Calculated properties

Crystal; Symmetry; System; Theory; Remark; Result; measured
trigonal ordered In0.75Al0.25As; P3m1, trigonal; (0001) biaxial strain, ε = -0.75%; PBEsol; without LO-TO splitting; ω_max(Γ) 347 cm⁻¹; -
tetragonal Zn2Ni4La; I4/mmm, tetragonal; -; LDA; -; DOS near EF (about ±0.2 eV) 0.651 states/eV per atom; -
tetragonal ordered Sr1.5Ca0.5Li; P4/mmm, tetragonal; -; PBEsol; -; bulk modulus B0 14 GPa; -
tetragonal WZnSr2O6; I4/m, tetragonal; -; PET-MAD-S 1.6 (machine-learned potential); -; cell volume per atom 12.5 Å³/atom; WZnSr2O6 (Fm-3m): volume 12.59 Å³/atom (diffraction)
tetragonal GaAu2TiLa; I-4m2, tetragonal; -; HSE06; -; lowest zone-center optical phonon frequency (negative if imaginary) 71.94 cm⁻¹; -
Ta2WB6; R-3m; -; HSE06; -; "DOS near EF (about ±0.4 eV) 0.290 states/eV per atom; Hill-averaged shear modulus GH 201.6 GPa; Hill-averaged Young's modulus 498.9 GPa; maximum zone-centre vibrational frequency of the computational cell 883.1 cm⁻¹; Voigt-Reuss-Hill Poisson ratio ν_VRH 0.238; polycrystalline longitudinal sound velocity 6.830 km/s"; -
Cs2NiF5; P4/mmm; -; r2SCAN; doubtful; harmonic mean of the directional hole effective masses 1.546 m₀; -
trigonal MgRbSbCl6; P312, trigonal; -; HSE06; -; theoretical minimum vertical band gap 4.441 eV; -
cubic GaMn; P2_13, cubic; under an applied pressure of 10 GPa; PBEsol+DMFT; -; "largest long-lived d-shell local moment in the paramagnetic state 2.439 μB; largest unscreened (instantaneous) d-shell local moment 2.931 μB"; -
rhombohedral Nb3BeTa2; R-3m, rhombohedral; -; LAK; -; DOS near EF (about ±0.2 eV) 0.805 states/eV per atom; -
tetragonal Mg2SrNSb; P4/mmm, tetragonal; -; PBEsol; -; bulk modulus B0 66 GPa; -
triclinic Sn2Ba4SeS7; P1, triclinic; -; PET-OMat-S (machine-learned potential); -; formation energy -1.42 eV atom⁻¹; -
orthorhombic ordered AlP0.75Sb0.25; Amm2, orthorhombic; -2.4% [100] uniaxial strain; GFN1-xTB (tight binding); -; cell volume per atom 21.8 Å³/atom; -
cinnabar CdTe; P3121; +2.4% biaxial strain in the (10-10) plane, other dimensions held; PET-MAD-S 1.6 (machine-learned potential); -; lowest zone-center optical phonon frequency (negative if imaginary) 31.21 cm⁻¹; -
tetragonal MoCs2OF5; I4mm, tetragonal; (001) biaxial strain, ε = -3.6%; PBEsol0; -; lowest zone-center optical phonon frequency (negative if imaginary) 42.97 cm⁻¹; -
orthorhombic HfGe; Pnma, orthorhombic; -; r2SCAN; -; cell volume per atom 18.2 Å³/atom; -
orthorhombic Cd2PbS3; Imm2, orthorhombic; -; PBEsol; doubtful; harmonic mean of the directional hole effective masses 1.174 m₀; -
trigonal Al2Ga4PSb5; P3m1, trigonal; -; r2SCAN; -; cell volume per atom 27.6 Å³/atom; -
tetragonal CdBeSe2; I-42d, tetragonal; -; evGW0@r2SCAN; -; theoretical energy band gap 3.23 eV; -
orthorhombic AlGaHgSc; Pmmm, orthorhombic; -; r2SCAN; -; theoretical energy band gap 0.00 eV; -
tetragonal Ag2La; I4/mmm, tetragonal; -; r2SCAN; -; theoretical energy band gap 0.00 eV; -
tetragonal AlTiCo2; P4/mmm, tetragonal; -; optB88-vdW; -; formation energy -0.58 eV atom⁻¹; AlTiCo2 (Fm-3m): formation enthalpy -220 kJ/mol (powder, 298 K, high-temperature direct synthesis calorimetry)
tetragonal Hg3BeTe4; I-42m, tetragonal; -; rVV10; -; lowest zone-center optical phonon frequency (negative if imaginary) 17.39 cm⁻¹; -
SnMoGe2; Pmc21; on the lattice of SnPbGe2; PET-OMat-S (machine-learned potential); without LO-TO splitting; ω_max(Γ) 226 cm⁻¹; -
cubic Hg4Cd3ZnMg4; P-43m, cubic; -; PBEsol; -; "Voigt-Reuss-Hill Poisson ratio ν_VRH 0.426; polycrystalline longitudinal sound velocity 2.743 km/s; transverse elastic wave velocity in the polycrystal 0.983 km/s; elastic Debye temperature θD 116.8 K"; -
orthorhombic Mo2HfN2; Immm, orthorhombic; at the lattice parameters of HfTi2N2; HISS+SOC; -; theoretical energy band gap 0.00 eV; -
cubic Al2RuTi; F-43m, cubic; -; PBEsol; -; "lowest zone-center optical phonon frequency (negative if imaginary) 189.1 cm⁻¹; mean κ_lat (T = 300 K) 13.26 W/(m·K); Tr(κL)/3 at 300 K with zero isotopic mass variance 13.59 W/(m·K)"; -
CH5NO2; Pc; at 3 GPa; HSE06+D3(BJ); without LO-TO splitting; ω_max(Γ) 3328 cm⁻¹; -
cubic BiAuCaBa; F-43m, cubic; -; HSE12s; -; theoretical energy band gap 0.60 eV; -
tetragonal NiCo4Sc5; P4/mmm, tetragonal; uniaxially strained by +2.4% along [100], zero transverse strain; r2SCAN; -; "mean nearest-neighbor separation 2.727 Å; shortest center-to-vertex distance in the Co coordination polyhedron 2.707 Å; longest Co–neighbour distance in the first coordination sphere 2.772 Å"; -
TiPdNiAl; F-43m; -; M06-SX; -; theoretical energy band gap 0.00 eV; -
IrRh2Pt; I-4m2; -; MS0; -; theoretical energy band gap 0.00 eV; -